Compound  Space group  Case  observed  Functional  Remark  Result
Pt2Ni2GeSi3  Pm, monoclinic  -  -  PET-OMat-S (machine-learned potential)  -  modulus of rigidity (Hill average) 62.41 GPa; VRH Young's modulus 165.4 GPa
LaYAl2O6  Imm2, orthorhombic  +1.8% shear, axes [001] and [100]  -  PBEsol  -  elastic strain energy 0.988 meV atom⁻¹; tangential stress 1.678 GPa
Zn2HfSnO6  R3, rhombohedral  (0001) biaxial strain, ε = -2%  -  MACE-MPA-0 (machine-learned potential)  -  elastic strain energy 9.614 meV atom⁻¹; average in-plane stress (tensile positive) -6.374 GPa
CrFeCN  P3m1, trigonal  -  -  PBE  -  a-axis length 3.314 angstrom; cell parameter along the c axis 4.060 angstrom; mass density 5.757 g/cm^3; mean nearest-neighbour (NN) spacing 1.913 angstrom; d_min(N–first shell) 1.913 angstrom; maximum distance from N to its first-shell neighbors 2.033 angstrom
YScGaN3  P3m1  -  -  B3LYP  -  theoretical Eg (direct) 3.402 eV
Na3Tl2CoO4  Pmn2_1, orthorhombic  -  -  PBE+U  -  cell volume per atom 19.5 A^3/atom
PbCaSn2O6  P4/mmm, tetragonal  -  -  SevenNet-l3i5 (machine-learned potential)  -  formation enthalpy -1.71 eV per atom
tetragonal tungsten disilicide  -  (001) biaxial strain, ε = -1.6%  WSi2 (I4/mmm): highest zone-centre phonon 450 cm⁻¹ (film, Raman scattering)  PBE  without LO-TO splitting  highest optical phonon frequency at Γ 431 1/cm
InGaPSb  P3m1  -2% biaxial strain in the (0001) plane  -  PBE  -  cell volume per atom 27.5 A^3/atom
PbGe  F-43m  -  -  LDA  -  electronic density of states near the Fermi level (within about 0.2 eV) 0.155 states/eV per atom; average Fermi velocity 8.432 10⁵ m/s
OsTcO6  P4/mmm, tetragonal  -  -  PBEsol  -  electronic density of states near the Fermi level (within about 0.2 eV) 0.297 states/eV per atom
PtB (platinum monoboride)  P6_3/mmc, hexagonal  -  volume 9.91 Å³/atom (diffraction)  PBEsol  -  cell volume per atom 10.8 A^3/atom
Na5NiSO2  P4/mmm, tetragonal  (100) biaxial strain, ε = -2%  -  MACE-MPA-0 (machine-learned potential)  -  elastic strain energy 4.187 meV atom⁻¹; average in-plane stress (tensile positive) -1.779 GPa
CdInAlO4  R3m, rhombohedral  +6.75% shear, axes [11-20] and [0001]  -  PBE  -  theoretical Eg (direct) 1.007 eV
RuIr  R-3m  -  -  PBE  -  mass density 17.29 g/cm^3; mean nearest-neighbour (NN) spacing 2.710 angstrom; a-axis length 2.710 angstrom; cell parameter along the c axis 13.29 angstrom; shortest Ru–X distance (X any atom) 2.710 angstrom
HfZrSn4S12  -  atomically thin sheet, uniaxial strain εxx = +1%, x ∥ shortest lattice vector  -  PBE  -  transverse in-plane strain ε_trans -0.261 %
SnSiGe2  P3m1, trigonal  (0001) biaxial strain, ε = +2%  -  PBE  -  electronic density of states near the Fermi level (within about 0.2 eV) 0.076 states/eV per atom; elastic strain energy 8.112 meV atom⁻¹; average in-plane stress (tensile positive) 2.526 GPa
GeSi5N8  Pm, monoclinic  (010) biaxial strain, ε = -2.4%  -  LDA  -  average in-plane stress (tensile positive) -13.39 GPa
C (carbon)  Fmmm, orthorhombic  -  volume 8.74 Å³/atom (diffraction)  LDA  -  cell volume per atom 8.4 A^3/atom
TiAgAl2  P3m1, trigonal  -  -  EAM (force field)  -  cell volume per atom 17.3 A^3/atom
brannerite-type zinc metavanadate  -  uniaxial strain ∥ [010]: -2.4%  -  r2SCAN  -  maximum distance from V to its first-shell neighbors 1.824 angstrom
δ′-niobium nitride  P6_3/mmc, hexagonal  +2% [0001] uniaxial strain, lateral dimensions fixed  -  PBE  without LO-TO splitting  highest optical phonon frequency at Γ 610 1/cm
rock-salt tantalum carbide  Fm-3m, cubic  -  -  r2SCAN  -  electronic density of states near the Fermi level (within about 0.2 eV) 0.296 states/eV per atom; average Fermi velocity 10.17 10⁵ m/s
MgBr2 (magnesium bromide)  -  atomically thin sheet  -  PBE+D3(BJ)  -  E_vac − E_VBM 7.16 eV